Computed values

## Zn2MnO4 [No. 91]
PBE+U results
maximum atom-resolved spin moment: 3.180 Bohr magnetons

## LuTlNi6O8 [No. 200]
PBE+U results
maximum atom-resolved spin moment: 1.540 Bohr magnetons

## Co3Pt3C [Fd-3m]
DFT (PBE) results
maximum atom-resolved spin moment: 1.880 Bohr magnetons

## LiMnPO4 [No. 148]
SCAN results
remark: not the ground state
maximum atom-resolved spin moment: 4.544 Bohr magnetons
observed: LiMnPO4 (Pnma): ordered moment 4.29 μB (for Mn)

## EuTe [Fm-3m]
PBEsol+U results
maximum atom-resolved spin moment: 6.858 Bohr magnetons
observed: ordered moment 6.94 μB (NaCl type, for Eu, extrapolated to 0 K)

## rhombohedral Cr2Se3, +2.4% equibiaxial strain in (0001), other strain components zero
r2SCAN meta-GGA results
maximum atom-resolved spin moment: 3.272 Bohr magnetons
observed: unstrained Cr2Se3 (R-3): ordered moment 2.6 μB (for Cr, 6.5 K, quoted from the magnetic structure study of Adachi et al.)

## Ba2VNbO6 [No. 123], +0.75% [001] uniaxial strain
DFT (PBEsol) results
remark: doubtful
maximum atom-resolved spin moment: 1.383 Bohr magnetons

## rutile-type VF2
r2SCAN meta-GGA results
maximum atom-resolved spin moment: 2.626 Bohr magnetons